{"formula": "rhombohedral V2CoC", "sg": "#160", "case": "lattice parameters set to V2IrC values", "xc": "r2SCAN", "remark": "doubtful; without LO-TO splitting", "highest phonon wavenumber at q = 0 (without LO–TO splitting) [cm⁻¹]": 696}
{"formula": "spinel MnV2O4", "case": "lattice parameters set to ZnV2O4 values", "xc": "PBEsol", "remark": "without LO-TO splitting", "highest phonon wavenumber at q = 0 (without LO–TO splitting) [cm⁻¹]": 646}
{"formula": "orthorhombic calcium disulfide", "sg": "#63", "xc": "HSE06", "remark": "without LO-TO splitting", "highest phonon wavenumber at q = 0 (without LO–TO splitting) [cm⁻¹]": 495}
{"formula": "RuPtAl2", "sg": "P4/mmm", "xc": "optB88-vdW", "remark": "without LO-TO splitting", "highest phonon wavenumber at q = 0 (without LO–TO splitting) [cm⁻¹]": 320}
{"formula": "NaAgSe", "sg": "F-43m", "xc": "PBEsol", "remark": "without LO-TO splitting", "highest phonon wavenumber at q = 0 (without LO–TO splitting) [cm⁻¹]": 211}
{"formula": "monoclinic CaSF", "sg": "#12", "case": "lattice parameters set to BaSF values", "xc": "HSEsol+SOC", "remark": "without LO-TO splitting", "highest phonon wavenumber at q = 0 (without LO–TO splitting) [cm⁻¹]": 502}
{"formula": "cubic VNb", "sg": "#227", "xc": "MACE-MPA-0 (machine-learned potential)", "remark": "without LO-TO splitting", "highest phonon wavenumber at q = 0 (without LO–TO splitting) [cm⁻¹]": 214}
{"formula": "monoclinic ordered Sn0.25Si0.75", "sg": "#10", "xc": "PBEsol", "remark": "without LO-TO splitting", "highest phonon wavenumber at q = 0 (without LO–TO splitting) [cm⁻¹]": 466}
{"formula": "herzenbergite (tin monosulfide)", "case": "3 GPa", "xc": "PET-OMAD-S (machine-learned potential)", "remark": "without LO-TO splitting", "highest phonon wavenumber at q = 0 (without LO–TO splitting) [cm⁻¹]": 283}
{"formula": "tetragonal zinc orthostannate", "sg": "#121", "xc": "PBEsol", "remark": "without LO-TO splitting", "highest phonon wavenumber at q = 0 (without LO–TO splitting) [cm⁻¹]": 651, "observed": "Zn2SnO4 (inverse spinel, Fd-3m): highest zone-centre phonon = 667 cm⁻¹ (ceramic, 300 K, Raman spectroscopy)"}
{"formula": "tetragonal Lu2ZrIn", "sg": "#123", "case": "lattice parameters set to Sc2ZrIn values", "xc": "HSE06", "remark": "without LO-TO splitting", "highest phonon wavenumber at q = 0 (without LO–TO splitting) [cm⁻¹]": 172}
{"formula": "monoclinic RbK2TlI4", "sg": "#10", "xc": "SevenNet-l3i5 (machine-learned potential)", "remark": "without LO-TO splitting", "highest phonon wavenumber at q = 0 (without LO–TO splitting) [cm⁻¹]": 102}
{"formula": "CdSnSeTe", "sg": "R-3m", "xc": "PET-OMat-S (machine-learned potential)", "remark": "without LO-TO splitting", "highest phonon wavenumber at q = 0 (without LO–TO splitting) [cm⁻¹]": 140}
{"formula": "monoclinic TlMgInI2Br4", "sg": "#5", "case": "lattice parameters set to TlCdInI2Br4 values", "xc": "PBEsol", "remark": "without LO-TO splitting", "highest phonon wavenumber at q = 0 (without LO–TO splitting) [cm⁻¹]": 226}
{"formula": "rhombohedral MgBe2Zn2Te5", "sg": "#160", "xc": "r2SCAN", "remark": "without LO-TO splitting", "highest phonon wavenumber at q = 0 (without LO–TO splitting) [cm⁻¹]": 479}
{"formula": "YRu", "sg": "P63/mmc", "xc": "HSE06", "remark": "without LO-TO splitting", "highest phonon wavenumber at q = 0 (without LO–TO splitting) [cm⁻¹]": 332}